[SevenNet-0+D3(BJ) (machine-learned potential)] ScBiGa2O6 (space group R3): formation energy from the elements = -2.17 eV atom⁻¹
[GFN1-xTB (tight binding)] GaAlP₂ (space group P-4m2): average volume per atom = 21.9 Å³ per atom
[HSE06@PBE] antifluorite disodium selenide, uniaxially strained by +2% along [001]: calculated bandgap = 2.80 eV
[PBEsol] brookite titanium(IV) oxide: average volume per atom = 10.7 Å³ per atom; vs experiment: volume 10.72 Å³/atom (diffraction)